{"formula": "Ga1 Ru1 Y1", "sg": "P-6m2, No. 187", "xc": "r2SCAN meta-GGA", "lattice constant a [Å]": 4.330, "lattice constant c [Å]": 3.602}
{"formula": "Au1 Ca1 Ga1 In1(110)", "sg": "Cmc21, No. 36", "case": "8.3 Å film", "xc": "GGA-PBEsol", "surface energy γ [J/m2]": 1.0}
{"formula": "Al2 Ru1", "sg": "I4/mmm, No. 139", "case": "Ag_Ru, 1 in 16", "xc": "HSE06 hybrid DFT", "calculated widest band gap in the vicinity of the Fermi level [eV]": 0.211, "calculated gap between the highest occupied and lowest unoccupied levels [eV]": 0.000, "experimental value": "undoped Al2 Ru1 (Fddd): band gap = 0.3 eV (polycrystal, 95% dense, Arrhenius fit of resistivity above 500 K)"}
{"formula": "Ca2 Cu4 Ge4 Y1", "sg": "C2/m, No. 12", "case": "Hf_Ca, 1 in 6", "xc": "HSE12s", "density of electronic states g(E) within roughly 0.4 eV on either side of the Fermi level [states/eV per atom]": 0.287}
{"formula": "Ag2 Cr2 S6 Si1", "sg": "C2/m, No. 12", "case": "P_S (3-fold site), 1 in 18", "xc": "HSE06 hybrid DFT", "remark": "not the ground state; doubtful: it includes the strain energy of another functional's geometry", "energy of substitution [eV]": 2.4}
{"formula": "ordered Sn0.0625Ge0.9375", "sg": "Amm2, No. 38", "case": "V_Ge^× (site 8 of 11), 32-atom cell", "xc": "HSE06 hybrid DFT", "calculated gap between the highest occupied and lowest unoccupied levels [eV]": 0.000}
{"formula": "Ni2 Se3 Sn1(0001)", "sg": "P-3m1, No. 164", "case": "15.2 Å film", "xc": "r2SCAN meta-GGA", "work function φ [eV]": 4.7}
{"formula": "LuCuIn", "sg": "P-62m", "xc": "BEEF-vdW", "remark": "doubtful: it includes the strain energy of another functional's geometry", "formation enthalpy [eV/atom]": -0.3}
{"formula": "Al1 Au2 Ba6", "sg": "Fmmm, No. 69", "xc": "r²SCAN+SOC", "remark": "doubtful: it includes the strain energy of another functional's geometry", "formation enthalpy [eV/atom]": -0.4}
{"formula": "Cr3 Hf1 N7 Ti3", "sg": "I4mm, No. 107", "xc": "r²SCAN+rVV10", "remark": "not the ground state", "density of electronic states g(E) within roughly 0.4 eV on either side of the Fermi level [states/eV per atom]": 0.321, "DOS spin polarization near EF [%]": 1.59, "largest on-site spin moment [μ_B]": 2.511}
{"formula": "Ga1 Pt1 Sc1", "sg": "P-6m2, No. 187", "case": "Mg_Sc, 1 in 12", "xc": "r2SCAN meta-GGA", "remark": "doubtful", "energy of substitution [eV]": 1.3}
{"formula": "Ag1 Ca8 Cu1 Pd6", "sg": "Fmm2, No. 42", "xc": "r2SCAN meta-GGA", "formation enthalpy [eV/atom]": -0.6}